DFT results

According to PBEsol, PrNiSi (I41md) has a density of states within about 0.2 eV of the Fermi energy of 2.965 states/eV per atom, a degree of spin polarisation around E_F of 76.55 % and a largest atomic spin magnetic moment of 1.840 μB.
According to PBEsol, cubic Laves phase CaPt2 (using the CaRh2 cell parameters) has a density of states within about 0.2 eV of the Fermi energy of 0.719 states/eV per atom.
At the PBEsol level, Mn3Sn (P63/mmc) shows a density of states within about 0.2 eV of the Fermi energy of 1.038 states/eV per atom, a degree of spin polarisation around E_F of 21.55 %, a largest atomic spin magnetic moment of 1.657 μB, a MAE (positive for easy axis) of -0.079 meV/atom, a uniaxial magnetocrystalline anisotropy constant K_u (positive for easy axis) of -0.949 MJ/m³ and an orbital magnetic moment of the most magnetic element of 0.020 μB. As measured, Mn3Sn (P63/mmc) has an ordered moment of 3 μB (for Mn, by neutron diffraction).
According to HISS, Pd3Cu2 (R-3m) has a density of states within about 0.2 eV of the Fermi energy of 0.674 states/eV per atom.
According to HISS, TaWN2 (Imm2) has a density of states within about 0.2 eV of the Fermi energy of 0.281 states/eV per atom.
At the r²SCAN+SOC level, BaHgZn2 (R3m) shows a density of states within about 0.2 eV of the Fermi energy of 0.672 states/eV per atom and a ⟨v_F⟩ of 4.323 10⁵ m/s.
At the r²SCAN level, NbB (I41/amd) (external pressure of 10 GPa) shows a density of states within about 0.2 eV of the Fermi energy of 0.248 states/eV per atom.
According to BLYP, Ni7Pb (P-6m2) has a density of states within about 0.2 eV of the Fermi energy of 1.568 states/eV per atom, a degree of spin polarisation around E_F of -65.03 % and a largest atomic spin magnetic moment of 0.593 μB.
According to r²SCAN+SOC, Y2CuZn4Ga3 (P-4m2) ((100) biaxial strain, ε_∥ = +2%, ε_⊥ = 0) has a density of states within about 0.2 eV of the Fermi energy of 0.332 states/eV per atom, a total energy per atom referenced to zero strain of 9.244 meV/atom and an average in-plane normal stress (+ tensile, − compressive) of 3.983 GPa.
According to MS1, Hf3CoNi2Si3 (P3m1) (ε_[0001] = +4.5%, uniaxial) has a density of states within about 0.2 eV of the Fermi energy of 0.613 states/eV per atom.
According to r²SCAN, V3Ta5 (P4/mmm) (+1% (001) biaxial strain) has a density of states within about 0.2 eV of the Fermi energy of 1.579 states/eV per atom and an average in-plane normal stress (+ tensile, − compressive) of 2.581 GPa.
According to OFR2, LaPtSn2Si (I4mm) has a density of states within about 0.2 eV of the Fermi energy of 0.286 states/eV per atom.
At the r²SCAN level, Fe2PtPd2Ni2 (C2/m) shows a density of states within about 0.2 eV of the Fermi energy of 0.748 states/eV per atom, a degree of spin polarisation around E_F of -65.41 % and a largest atomic spin magnetic moment of 3.295 μB.
According to LDA, Zr2V2Si3 (C2/m) has a density of states within about 0.2 eV of the Fermi energy of 0.587 states/eV per atom.
According to TM, Nb6V (R-3) has a density of states within about 0.2 eV of the Fermi energy of 1.510 states/eV per atom.
At the HLE17 level, γ-CuTi-type TiAg (ε_[110] = -1.6%, uniaxial) (remark: doubtful) shows a density of states within about 0.2 eV of the Fermi energy of 0.790 states/eV per atom and a ⟨v_F⟩ of 2.472 10⁵ m/s.